## Rh3Ru3MoW in Amm2
HSE06 hybrid DFT results
density of states within about 0.2 eV of the Fermi level: 0.374 states/eV per atom

## 1T-SnSe2 in P-3m1, +4.5% axial strain in the [11-20] direction
rVV10 results
volume: 27.2 Å³ per atom
measured: unstrained SnSe2 (P-3m1): volume 25.73 Å³/atom (diffraction)

## BeMg7Se8 in P3m1
mBEEF results
remark: doubtful: it includes the strain energy of another functional's geometry
energy of formation: -1.33 eV per atom

## orthorhombic BaSi2 in Pnma
PBEsol+D3 results
theoretical band gap: 0.82 eV
measured: band gap 1.3 eV (orthorhombic BaSi2 type, 300 K, indirect)

## YNaO2 in P63/mmc, -2% axial strain in the [11-20] direction
r2SCAN meta-GGA results
static permittivity: 13.6

## MgTiO3 in Cmc21
vdW-DF2 results
remark: doubtful
mean electron mass: 2.15 electron masses

## LaNiSi2 in R-3m, on the lattice of SrNiSi2
r²SCAN+rVV10 results
density of states within about 0.2 eV of the Fermi level: 0.381 states/eV per atom
mean Fermi velocity: 5.703 10⁵ m/s
Drude plasma energy (mean over directions): 4.407 eV
Drude plasma energy (in the basal plane): 4.671 eV
Drude plasma energy (along c): 3.826 eV
resistivity times mean free path, ρλ (mean over directions): 15.51 10⁻¹⁶ Ω m²

## V4S5Te3 in P3m1
BEEF-vdW results
density of states within about 0.4 eV of the Fermi level: 0.771 states/eV per atom
spin polarisation near the Fermi level: 51.97 %
largest spin moment on one atom: 1.192 μB

## Cu2CdSiSe4 in Pmn21, -1% uniaxial strain along [100]
GGA-PBEsol results
lowest optical phonon at the zone centre (negative if imaginary): 38.61 cm⁻¹

## AgY2Li in P4/mmm
GGA-PBEsol results
volume: 23.8 Å³ per atom

## ordered Al0.5In0.5P0.25As0.75 in C2/m
BEEF-vdW results
theoretical band gap: 0.00 eV

## ordered Ni2Ge0.5Si0.5 in P4/mmm
PBEsol+DMFT results
largest lasting moment of a d shell in the paramagnet: 0.034 μB
largest instantaneous moment of a d shell: 0.986 μB
mass enhancement of the quasiparticles: 1.220

## Li2RbPSe2S2 in Fmm2
GGA-PBEsol results
transverse speed of sound in a polycrystal: 2.034 km/s
elastic Debye temperature: 236.4 K

## ordered Mo0.5W0.5GeSi in C2/m
PBEsol+SOC results
density of states within about 0.2 eV of the Fermi level: 0.150 states/eV per atom

## MoTiZr2N4 in I4/mmm
r2SCAN meta-GGA results
volume: 11.0 Å³ per atom

## ZnIr3Sc2 in P-3m1
GGA-PBEsol results
density of states within about 0.2 eV of the Fermi level: 0.318 states/eV per atom
shear modulus (Hill average): 78.38 GPa
Young's modulus (Hill average): 207.3 GPa
elastic constant C11: 314.5 GPa
elastic constant C12: 141.8 GPa
elastic constant C13: 128.0 GPa

## Ag2IrHf in P4/mmm
vdW-DF3-opt2 results
density of states within about 0.2 eV of the Fermi level: 0.771 states/eV per atom
mean Fermi velocity: 3.542 10⁵ m/s

## CuBrCl in P2/m
r²SCAN+D3(BJ) results
largest spin moment on one atom: 0.560 μB

## AgAu in Pmma
r²SCAN+rVV10 results
density of states within about 0.4 eV of the Fermi level: 0.273 states/eV per atom

## Ge5SSeTe3 in Cm, -2% biaxial strain in the (001) plane
r2SCAN meta-GGA results
volume: 25.4 Å³ per atom

## K2Ca2BiAs in P4mm, -0.75% biaxial strain in the (001) plane
r²SCAN+D3(BJ)-ATM results
mean electronic relative permittivity: 5.705
long-wavelength refractive index (mean over directions): 2.388

## AlV4C2P in P-6m2
r²SCAN+D3(BJ)-ATM results
density of states within about 0.2 eV of the Fermi level: 0.438 states/eV per atom

## CuRh2Ge in P4/mmm
PET-OMat-S (machine-learned potential) results
elastic constant C44: 84.57 GPa
Poisson's ratio (Hill average): 0.355
longitudinal speed of sound in a polycrystal: 5.042 km/s
transverse speed of sound in a polycrystal: 2.392 km/s
elastic Debye temperature: 336.1 K

## BiTaO5 in C2/c
TM results
theoretical band gap: 1.39 eV